Formula; Symmetry; Method; Calculated band gap [eV]; measured
Al2GaN3; #119; PW91; 3.23; Al2GaN3 (alloy, P63mc): band gap = 4.87 eV (film, optical transmittance and reflectance)